DFT results

LiBiF6 (R-3) | HSE06@PBE | computed maximum gap around the Fermi energy 5.748 eV | computed energy of the lowest unoccupied state relative to the highest occupied state 4.794 eV
AlAs$_{3}$Ga$_{2}$ (P3m1, No. 156), neutral Al antisite on the Ga site (site 2 of 4), 36 atoms/cell | PBEsol | computed maximum gap around the Fermi energy 0.497 eV | computed energy of the lowest unoccupied state relative to the highest occupied state 0.497 eV
AlGaO$_{3}$ (R32, No. 155) | PBEsol | computed maximum gap around the Fermi energy 3.683 eV | computed energy of the lowest unoccupied state relative to the highest occupied state 3.683 eV; vs experiment: AlGaO3 (alloy, R-3c): band gap 6.45 eV (film, XPS energy-loss onset)
rutile germanium dioxide | PBEsol | computed maximum gap around the Fermi energy 1.610 eV | computed energy of the lowest unoccupied state relative to the highest occupied state 1.610 eV; vs experiment: optical gap 5.35 eV (rutile, direct-allowed transition)
orthorhombic lithium gallium selenide | HSE06@PBE | computed maximum gap around the Fermi energy 3.056 eV | computed energy of the lowest unoccupied state relative to the highest occupied state 3.056 eV; vs experiment: band gap 3.66 eV (at 80 K, from the optical absorption edge, on a single crystal)
MoS$_{4}$W, W-site Ga in a sheet, 25% Ga-doped | HSE06 (remark: doubtful) | computed maximum gap around the Fermi energy 0.652 eV | total magnetic moment per cell 1 μ_B
Ga$_{3}$InS$_{2}$Se$_{2}$ (P3m1, No. 156), neutral S antisite on the In site, 32 atoms/cell | PBE+D3(BJ) | computed maximum gap around the Fermi energy 0.596 eV | computed energy of the lowest unoccupied state relative to the highest occupied state 0.282 eV
cesium aluminate (CsAlO$_{2}$) (Fd$\bar{3}$m, No. 227), Al-site Ge, 1 out of 8 | PBE | computed maximum gap around the Fermi energy 3.801 eV | computed energy of the lowest unoccupied state relative to the highest occupied state 0.000 eV
cristobalite-like boron phosphate, neutral native P interstitial, 30 atoms/cell | HSE06@PBE | computed maximum gap around the Fermi energy 2.585 eV | computed energy of the lowest unoccupied state relative to the highest occupied state 2.585 eV | total magnetic moment per cell 1 μ_B | largest local magnetic moment (spin contribution) 0.313 μ_B
Mo2SSe3 (P3m1), neutral S vacancy, 24-atom cell | PBE0 | computed maximum gap around the Fermi energy 1.148 eV | computed energy of the lowest unoccupied state relative to the highest occupied state 1.148 eV
Al$_{2}$AsP (P$\bar{4}$m2, No. 115) | PBEsol | computed maximum gap around the Fermi energy 1.112 eV | computed energy of the lowest unoccupied state relative to the highest occupied state 1.112 eV
RbLiSe (P4/nmm) | HSE06 | computed maximum gap around the Fermi energy 3.316 eV | computed energy of the lowest unoccupied state relative to the highest occupied state 3.316 eV
Hf$_{3}$O$_{8}$Zr (P$\bar{4}$2m, No. 111), Zr-site In, 1 out of 4 | r²SCAN+rVV10 | computed maximum gap around the Fermi energy 4.865 eV | computed energy of the lowest unoccupied state relative to the highest occupied state 0.000 eV
Mo$_{3}$Se$_{4}$Te$_{4}$W (P3m1, No. 156), Te-site Bi (site 1 of 4), 1 out of 16 | optB88-vdW | computed maximum gap around the Fermi energy 0.304 eV | computed energy of the lowest unoccupied state relative to the highest occupied state 0.000 eV
gallium nitride (GaN), N-site P, 1 out of 18 | LDA | computed maximum gap around the Fermi energy 1.457 eV | computed energy of the lowest unoccupied state relative to the highest occupied state 1.457 eV; vs experiment: undoped GaN (wurtzite, P63mc): band gap 3.4 eV (optical)
CdS$_{2}$Se$_{2}$Zn$_{3}$ (P3m1, No. 156) | PBE+D3(BJ) | computed maximum gap around the Fermi energy 1.177 eV | computed energy of the lowest unoccupied state relative to the highest occupied state 1.177 eV